Computed values

Task: estimate the PBEsol result for AuCl (space group I41/amd).
Answer: minimum optical phonon frequency ω_min at the Γ point (imaginary modes negative) 32.86 1/cm

Task: estimate the PBEsol result for La2AuGe (space group Amm2, no. 38).
Answer: Poisson's ratio (Hill) 0.331, aggregate compressional wave velocity VP 3.456 km s⁻¹, aggregate shear-wave velocity VS 1.736 km s⁻¹ and Debye temperature from elastic wave velocities 194.3 K

Task: estimate the HSE06 result for A15 Cr3Ge (-3% (001) biaxial strain, out-of-plane dimension fixed).
Answer: calculated electronic band gap 0.00 eV
In experiments on unstrained Cr3Ge (A15, Pm-3n), the band gap is 0 eV (a metal, no gap).

Task: estimate the r²SCAN result for SnSi3CGe3 (space group Pmm2, no. 25).
Answer: calculated minimum vertical band gap 0.322 eV

Task: estimate the MACE-MPA-0 (machine-learned potential) result for MgZn3O4 (space group P-43m) (-3% uniaxial strain along [001]).
Answer: mean atomic volume 12.3 Å^3/atom

Q: What does PET-OMAD-S (machine-learned potential) give for CsNaS (space group P-6m2, no. 187)?
A: The single-crystal elastic constant C44 is 7.88 GPa, the Poisson's ratio (Hill) is 0.293, the aggregate compressional wave velocity VP is 3.232 km s⁻¹, the aggregate shear-wave velocity VS is 1.750 km s⁻¹ and the Debye temperature from elastic wave velocities is 184.6 K.

Task: estimate the r²SCAN result for CaNi3ZnAl (space group P2/m, no. 10) (under uniaxial strain of -1.5% in the [100] direction).
Answer: calculated electronic band gap 0.00 eV

Task: estimate the HSE06 result for SrLaAgSSe2 (space group Cmcm).
Answer: calculated minimum vertical band gap 2.750 eV

Q: What does PBEsol give for SrReF6 (space group R-3) (remark: doubtful)?
A: The CBM effective mass is 3.59 m_e.

Task: estimate the PBEsol result for InAlBP3 (space group Cm) (remark: without LO-TO splitting).
Answer: top zone-centre optical mode 685 1/cm

Task: estimate the LDA result for TiPt2S2Se4 (space group P3m1, no. 156) (at a pressure of 2 GPa).
Answer: mean atomic volume 18.4 Å^3/atom

Q: What does optB88-vdW give for Hg2Cd4TeSSe4 (space group Cm, no. 8) (remark: doubtful: it includes the strain energy of another functional's geometry)?
A: The mixing energy relative to HgCd2SSe2 and HgCd2TeSe2 in the P3m1 structure is 0.163 meV/atom.

Q: What does PET-OMat-S (machine-learned potential) give for Ga2GeS (space group R-3m)?
A: The formation energy per atom is -0.11 eV atom⁻¹.

Task: estimate the r²SCAN result for Cs2AgBr (space group R3m, no. 160).
Answer: minimum optical phonon frequency ω_min at the Γ point (imaginary modes negative) 40.95 1/cm

Task: estimate the SevenNet-0 (machine-learned potential) result for RbPtO6I (space group P312, no. 149).
Answer: single-crystal elastic constant C44 11.93 GPa, Poisson's ratio (Hill) 0.323, aggregate compressional wave velocity VP 3.611 km s⁻¹, aggregate shear-wave velocity VS 1.847 km s⁻¹ and Debye temperature from elastic wave velocities 238.3 K

Task: estimate the PET-OMAD-S+D3(BJ) (machine-learned potential) result for ordered In0.5Al0.5N (space group R-3m, no. 166) (biaxial ε∥ = +1.2%, (0001) plane).
Answer: mean atomic volume 10.4 Å^3/atom

Q: What does PBEsol give for AuPt (space group P-6m2, no. 187)?
A: The minimum optical phonon frequency ω_min at the Γ point (imaginary modes negative) is 113.8 1/cm.

Task: estimate the PBEsol result for MgLaZn2Cd (space group I-4m2, no. 119).
Answer: Drude ħω_p (rms average over x, y and z) 4.587 eV, basal-plane Drude plasma energy ħω_p 4.950 eV, ωp ∥ c 3.760 eV, mean ρ0 × λ over crystal directions 11.75 10⁻¹⁶ Ω m², resistivity–mean free path product in the basal plane 10.33 10⁻¹⁶ Ω m² and ρλ along the c-axis 16.19 10⁻¹⁶ Ω m²

Task: estimate the HSE12s result for HfGe (space group P6_3/mmc, no. 194) (optimized from the NiAs prototype).
Answer: calculated electronic band gap 0.00 eV
As measured, HfGe (Pnma) has a band gap of 0 eV (metallic, no gap).

Q: What does CHGNet 0.3.0 (machine-learned potential) give for BeZnSe2 (space group P-4m2, no. 115) (under uniaxial strain of +1% in the [001] direction)?
A: The mean atomic volume is 20.1 Å^3/atom.

Q: What does mTASK give for ordered PbS0.8Se0.2 (space group C2/m, no. 12)?
A: The calculated minimum vertical band gap is 1.600 eV.

Q: What does HSE06 give for SrPbTe2 (space group R-3m, no. 166)?
A: The calculated electronic band gap is 2.14 eV.

Task: estimate the r²SCAN result for LiPbF3 (space group R3m, no. 160).
Answer: CBM effective mass 0.43 m_e

Q: What does PBEsol give for MgCdZnS3 (space group P3m1)?
A: The hole effective mass (harmonic mean over directions) is 0.441 m_e, the polycrystalline shear modulus in the Voigt-Reuss-Hill approximation is 20.77 GPa, the VRH-averaged elastic modulus E is 56.26 GPa, the single-crystal elastic constant C11 is 96.56 GPa and the single-crystal elastic constant C12 is 47.70 GPa.

Task: estimate the rVV10 result for LaHI2 (space group R3m, no. 160).
Answer: formation energy per atom -1.59 eV atom⁻¹

Task: estimate the HSE06 result for ordered Ba0.75Ca0.25 (space group P4/mmm, no. 123) (with the lattice vectors of Ba3Sr).
Answer: average vF 2.002 10⁵ m/s

Q: What does r²SCAN give for PbTi2O5 (space group Pmmn, no. 59) (at a pressure of 6 GPa)?
A: The unit-cell edge length a is 3.862 Å, the b lattice parameter is 11.90 Å, the c-axis lattice parameter is 4.041 Å, the crystallographic density Dx is 6.848 g/cm³, the ⟨dNN⟩ is 1.920 Å and the minimum first-shell distance around Ti is 1.728 Å.

Task: estimate the MACE-MPA-0 (machine-learned potential) result for rock salt lead sulphide.
Answer: mean atomic volume 27.3 Å^3/atom
Experiment gives it a volume of 25.98 Å³/atom (200 K, diffraction).

Q: What does HSE06+D3(BJ) give for SnPt2S4Se2 (space group P3m1, no. 156) (under uniaxial strain of +3% in the [1-100] direction) (remark: without LO-TO splitting)?
A: The top zone-centre optical mode is 350 1/cm.

Q: What does CAM-B3LYP give for Rb4AuI3 (space group Cmmm) (at 6 GPa)?
A: The calculated minimum vertical band gap is 6.686 eV.

Task: estimate the PET-OMat-S (machine-learned potential) result for ordered Mg0.2Zn0.8S0.6Te0.4 (space group Imm2, no. 44) (under uniaxial strain of -1% in the [100] direction).
Answer: strain energy per atom 0.555 meV/atom and uniaxial stress (tension positive) -0.724 GPa

Q: What does LDA give for Sr2TiPbO6 (space group Fm-3m, no. 225)?
A: The CBM effective mass is 0.38 m_e.